Simulation summary

r2SCAN+rVV10 predicts that tetragonal TaVN2 in P4/mmm has a density of electronic states g(E) within roughly 0.2 eV on either side of the Fermi level of 0.701 states/eV per atom and an avg. Fermi velocity vF of 4.860 10⁵ m/s.
optB88-vdW gives cubic LiMgIn2 in F-43m (at 6 GPa) a density of electronic states g(E) within roughly 0.2 eV on either side of the Fermi level of 0.463 states/eV per atom and an avg. Fermi velocity vF of 9.364 10⁵ m/s.
PBE gives tetragonal HfZrC2 in P4/mmm a density of electronic states g(E) within roughly 0.2 eV on either side of the Fermi level of 0.140 states/eV per atom.
rSCAN gives hexagonal TaMoSe4 in P-6m2 a density of electronic states g(E) within roughly 0.2 eV on either side of the Fermi level of 0.409 states/eV per atom.
WC gives orthorhombic HfSnS4 in Cmmm (-1.5% biaxial strain in the (001) plane) a density of electronic states g(E) within roughly 0.2 eV on either side of the Fermi level of 0.108 states/eV per atom.
PBEsol gives trigonal SnMoSSe3 in P3m1 a density of electronic states g(E) within roughly 0.2 eV on either side of the Fermi level of 0.359 states/eV per atom.
r2SCAN predicts that HfZrNi2Si4 in Pm (+1.5% biaxial strain in the (001) plane) has a density of electronic states g(E) within roughly 0.2 eV on either side of the Fermi level of 0.286 states/eV per atom.
PBE gives rhombohedral TaMoN2 in R-3m a density of electronic states g(E) within roughly 0.2 eV on either side of the Fermi level of 0.668 states/eV per atom and an avg. Fermi velocity vF of 5.549 10⁵ m/s.
r2SCAN predicts that trigonal CoFe2Ni in P3m1 (on the lattice of CoPd2Ni) has a density of electronic states g(E) within roughly 0.2 eV on either side of the Fermi level of 1.035 states/eV per atom, an avg. Fermi velocity vF of 2.430 10⁵ m/s, a spin polarization around the Fermi energy of -73.10 % and a maximum local spin moment of 3.006 Bohr magnetons.
WC predicts that rhombohedral Ti3Zr2N5 in R-3m has a density of electronic states g(E) within roughly 0.2 eV on either side of the Fermi level of 0.383 states/eV per atom.
Experimentally, FePd (P4/mmm) has an ordered moment of 3.01 μB (for Fe, extrapolated from room temperature to 0 K, by neutron diffraction). PBEsol gives L10 FePd in P4/mmm a density of electronic states g(E) within roughly 0.2 eV on either side of the Fermi level of 0.632 states/eV per atom, a spin polarization around the Fermi energy of -57.60 %, a Hill shear modulus of 90.78 GPa, a Hill Young's modulus EH of 236.0 GPa, a maximum local spin moment of 2.869 Bohr magnetons and an energy relative to the CuPt-type phase of -76.02 meV per atom.
WC predicts that hexagonal TaNbN2 in P-6m2 (+1.2% uniaxial strain along [1-100]) has a density of electronic states g(E) within roughly 0.2 eV on either side of the Fermi level of 0.077 states/eV per atom, a strain energy of 2.669 meV per atom and an applied uniaxial stress (σ > 0 for tension) of 6.494 GPa.
revTPSS predicts that cubic Pd3Ge in Pm-3m (remark: doubtful) has a density of electronic states g(E) within roughly 0.2 eV on either side of the Fermi level of 0.278 states/eV per atom.
PBEsol+D3(BJ) gives β-LiAl a density of electronic states g(E) within roughly 0.2 eV on either side of the Fermi level of 0.192 states/eV per atom and an avg. Fermi velocity vF of 5.272 10⁵ m/s.
r2SCAN predicts that B1 ZnSe (remark: doubtful) has a density of electronic states g(E) within roughly 0.2 eV on either side of the Fermi level of 0.184 states/eV per atom.
LDA predicts that trigonal VSeTe in P-3m1 (remark: doubtful) has a density of electronic states g(E) within roughly 0.2 eV on either side of the Fermi level of 0.592 states/eV per atom and a spin polarization around the Fermi energy of -11.79 %.
PBEsol gives Au3Ag2In2Sb3 in Pm a density of electronic states g(E) within roughly 0.2 eV on either side of the Fermi level of 0.353 states/eV per atom.
WC predicts that orthorhombic TaNbTiN3 in Amm2 has a density of electronic states g(E) within roughly 0.2 eV on either side of the Fermi level of 0.499 states/eV per atom.
r2SCAN gives rhombohedral NaSn2As2 in R-3m (+1.2% uniaxial strain along [1-100]) a density of electronic states g(E) within roughly 0.2 eV on either side of the Fermi level of 0.277 states/eV per atom.
r2SCAN gives an ultrathin sheet of MoS2 a density of electronic states g(E) within roughly 0.2 eV on either side of the Fermi level of 0.450 states/eV per atom.
r2SCAN+rVV10 gives rhombohedral Pd3Au3Sn2 in R-3m (on the lattice of Co3Au3Sn2) a density of electronic states g(E) within roughly 0.2 eV on either side of the Fermi level of 0.292 states/eV per atom.
LDA predicts that rhombohedral TiMoN in R3m (on the lattice of TiMoC) has a density of electronic states g(E) within roughly 0.2 eV on either side of the Fermi level of 0.595 states/eV per atom and an avg. Fermi velocity vF of 3.339 10⁵ m/s.
PBE predicts that tetragonal HfW2VN2 in P4mm has a density of electronic states g(E) within roughly 0.2 eV on either side of the Fermi level of 0.407 states/eV per atom.
LDA predicts that hexagonal Ti4CdSnC2 in P-6m2 (+2.4% biaxial strain in the (0001) plane) has a density of electronic states g(E) within roughly 0.2 eV on either side of the Fermi level of 0.442 states/eV per atom, a strain energy of 15.51 meV per atom and a mean in-plane stress (negative in compression) of 7.753 GPa.